DFT (PBEsol) predicts that C40 TaGe2(0001) surface (slab thickness = 4.5 Å) has an E_surf of 1.8 J/m^2.
PET-OMat-S (machine-learned potential) gives Co substituting for Ni in NiAs-type NiTe (P63/mmc) (under +0.5% of biaxial strain in the (0001) plane, 1 in 16) a ΔE_sub of 0.2 eV.
WC gives InGa3C3(11-20) surface (P-6m2) (slab thickness = 5.2 Å) a workfunction of 4.2 eV.
PET-OMat-S (machine-learned potential) predicts that the (100) surface of HgTe (I-4m2) (14.7 Å film) has an E_surf of 0.1 J/m^2.
r2SCAN meta-GGA predicts that zinc-site iron (Fe_Zn) (site 3 of 5) in MgZn5O6 (Cm) (6.67% Fe-doped) (remark: doubtful: the moment doesn't fit the electron count, so bands are partly filled on this k-mesh) has a computed largest spacing between adjacent energy levels near the Fermi level of 1.268 eV and a computed occupied-unoccupied gap of 0.000 eV.
DFT (PBE) predicts that the (11-20) surface of TaCo2Cu (P3m1) (4.0 Å film) has a density of states N(E) averaged over approximately E_F ± 0.2 eV of 0.971 states/eV per atom, a spin polarization P close to the Fermi level of -34.72 % and a largest atomic spin magnetic moment of 1.903 μ_B.
Experiment gives bulk InS (orthorhombic, Pnnm) a band gap of 1.9 eV. HSEsol predicts that a freestanding sheet of InS (P63/mmc) (2L) has a computed electronic band gap of 2.2 eV.
Measurements on BiI3 (6-layer polytype, R-3) find a band gap of 2.8 eV (film, 1 layer, scanning tunnelling spectroscopy). HSE06 hybrid DFT gives a freestanding sheet of rhombohedral BiI3 (1-layer) (remark: doubtful: the k-points may have missed a band edge, or a crossing of bands) a computed electronic band gap of 3.3 eV.
DFT (PBEsol) predicts that monoclinic In2Ge2O7(110) surface (slab thickness = 10.5 Å) has an E_surf of 0.9 J/m^2.
DFT (PBE) predicts that MgHfO3 (R3c) has a ΔH_f of -3.2 eV/atom.
PET-MAD-S 1.6 (machine-learned potential) predicts that HfTiGe2 (Amm2) has a shear modulus (VRH average) of 38.45 GPa, a Young's modulus E in the Hill approximation of 104.1 GPa, a Hill-averaged Poisson ratio of 0.354, a longitudinal acoustic velocity (polycrystalline average) of 4.346 km s⁻¹, a polycrystalline shear wave velocity of 2.066 km s⁻¹ and a θ_D from the mean sound velocity of 268.4 K.
PET-OMat-S (machine-learned potential) predicts that a neutral vacancy on the tellurium sublattice (V_Te) (site 2 of 2) in Mo2SSeTe2 (P3m1) (24-site supercell, all Δμ = 0 relative to the elemental phases) (remark: doubtful: it includes the strain energy of another functional's geometry) has an E_form of 2.2 eV.
Measurements on Al2O3 (phase not stated) find an electron affinity of 1 eV. HSE06@PBE gives Al2O3(11-20) surface (R-3) (slab thickness = 9.6 Å) a CBM depth below vacuum of 3.3 eV.
DFT-LDA predicts that FePtNi(11-20) surface (P3m1) (slab thickness = 4.0 Å) has a density of states N(E) averaged over approximately E_F ± 0.2 eV of 1.235 states/eV per atom, a spin polarization P close to the Fermi level of -60.92 % and a largest atomic spin magnetic moment of 3.046 μ_B.
PET-OMAD-S (machine-learned potential) predicts that germanium-site bismuth (Bi_Ge) in GeSi5 (P-3m1) (1/6 substitution) has a ΔE_sub of 1.6 eV.
DFT (PBEsol) predicts that a freestanding sheet of Bi3SbTe6 has an ionization potential of 5.2 eV.